Calculations on TiVF6 [R-3] (transition: Curie) with r2SCAN+U fit to orders, Monte Carlo yield a Curie temperature from energy mapping of 76 K.
Calculations on bridgmanite (MgSiO3) with DD-r2SCANH yield a calculated band gap of 9.97 eV. Experiment gives MgSiO3 (enstatite, Pbca) a band gap of 8.8 eV (300 K, normal-incidence specular reflectance).
Calculations on BaBiF6 [C2] with r2SCAN+rVV10 yield a formation energy of -3.06 eV/atom.
Calculations on YPtGe [Pnma] with the RPA on formation and cohesion (on PBEsol's orbitals) yield an ACFDT-RPA formation energy of -1.21 eV/atom.
Calculations on La3SiBi2 [Cmcm] with r2SCAN yield a crystal density of 7.05 g/cm^3, a decomposition energy ΔEd (compound minus competing phases) of 104 meV per atom, an atomization energy per atom of 4.54 eV/atom and a N(EF) of 0.40 per eV per atom.
With r2SCAN, we obtain for Pt2CuAl [Pmmn] a crystal density of 14.47 g/cm^3, a decomposition energy ΔEd (compound minus competing phases) of 38 meV per atom, an atomization energy per atom of 5.43 eV/atom and a N(EF) of 0.28 per eV per atom.
With HSE06, we obtain for TlBiO2Br [P4/mmm] a calculated minimum direct band gap of 2.86 eV.
Calculations on YbGa [I4/mmm] with r2SCAN yield a formation energy of -0.62 eV/atom.
Calculations on LiBO2 [Pna21] with r2SCAN, for one domain at 0 K yield a magnitude of d33 along [001] of 2.1 pC/N.
With r2SCAN with the coupling to phonons, we obtain for SmCd3 [Pm-3m] an electronic heat capacity coefficient γel (r2SCAN functional) of 16.18 mJ/(mol K²).
Calculations on KMo2Br5F2 [C2] with r2SCAN yield a largest local moment of 1.66 μ_B, a magnetisation μ0M of 0.00 T and an energy of the lowest non-ferromagnetic order relative to the ferromagnetic state of -78 meV per magnetic atom.
With PBEsol, we obtain for Y6FeTe2 [P-62m] an average volume per atom of 25.5 Å³ per atom.
With r2SCAN+rVV10, we obtain for GdTe2O5Cl [Cmcm] an average volume per atom of 18.6 Å³ per atom.
Calculations on Tl2MgO4 [P4122] (gap: HSE06, wavelength: 808, thickness: 500) with r2SCAN yield a calculated Kane parameter Ep for the transition across the lowest direct bandgap of 0.09 eV.
Calculations on Ni3Sn [Pmmn] with r2SCAN yield an occupied Ni d-band center of -1.79 eV.
Calculations on Cs2Mn4SnTe3 [Amm2] with r2SCAN+rVV10 yield a crystal density of 5.20 g/cm^3, a decomposition energy ΔEd (compound minus competing phases) of 88 meV per atom and an atomization energy per atom of 3.28 eV/atom.
With r2SCAN, we obtain for Mn2Co3NiSi2 [Pn-3m] a crystal density of 7.49 g/cm^3, a decomposition energy ΔEd (compound minus competing phases) of 4 meV per atom, an atomization energy per atom of 4.82 eV/atom and a N(EF) of 0.16 per eV per atom.
Calculations on Na3GdO3 [Pmmm] with r2SCAN yield an average volume per atom of 15.4 Å³ per atom.
With r2SCAN, we obtain for Mg5I2O12 [R-3] a formation energy of -1.76 eV/atom.
With PBE, we obtain for Ba3Os2O9 [R-3m] a crystal density of 7.83 g/cm^3, a decomposition energy ΔEd (compound minus competing phases) of -50 meV per atom, an atomization energy per atom of 5.54 eV/atom and a N(EF) of 0.44 per eV per atom.
With PBE, we obtain for vacancy-ordered double perovskite Cs2MoCl6 an average volume per atom of 33.0 Å³ per atom. Experimentally, it has a volume of 29.58 Å³/atom (293 K, diffraction).
With PBE, we obtain for K2IrAs2 [Amm2] an average volume per atom of 28.1 Å³ per atom.
Calculations on AgMnVO4 [Pc] with r2SCAN yield a bulk modulus of 53 GPa.
Calculations on SbSeBr [Pnma] with HSE06+D3 yield a calculated minimum direct band gap of 2.12 eV, a calculated band-gap energy (incl. SOC) of 1.72 eV, a crystal density of 5.73 g/cm^3 and a decomposition energy ΔEd (compound minus competing phases) of -29 meV per atom. Experimentally, SbSeBr (Pnma) has a band gap of 1.84 eV (SbSI type) and a density of 5.57 g/cm³ (298 K, X-ray).
Calculations on Hg2GeTe4 [I-42m] with HSE06 yield a calculated band gap of 1.15 eV. In the lab, Hg2GeTe4 (I-4) shows a band gap of 0.4 eV (polycrystal, Goldsmid-Sharp estimate from the measured Seebeck maximum).
Calculations on V2TeO6 [C2/c] with r2SCAN+rVV10 yield a crystal density of 5.12 g/cm^3 and an atomization energy per atom of 5.40 eV/atom.
Calculations on Zr2Ni2Sn [P4/mbm] with PBE yield an average volume per atom of 17.4 Å³ per atom. In the lab, it shows a volume of 17.05 Å³/atom (diffraction).
With HSE06, we obtain for K2AgAs [Cmcm] a calculated band gap of 1.81 eV.
With r2SCAN, we obtain for AuScO2 [P63/mmc] a formation energy of -2.43 eV/atom.
Calculations on VBr4 [P2/m] with r2SCAN+rVV10 yield a formation energy of -0.93 eV/atom.
Calculations on CsCuPdF6 [C2/c] with r2SCAN yield a decomposition energy ΔEd (compound minus competing phases) of 14 meV per atom.
With PBE, we obtain for Li5Mo3Ir7 [P3m1] a crystal density of 12.86 g/cm^3, a decomposition energy ΔEd (compound minus competing phases) of 108 meV per atom, an atomization energy per atom of 5.38 eV/atom and a N(EF) of 0.85 per eV per atom.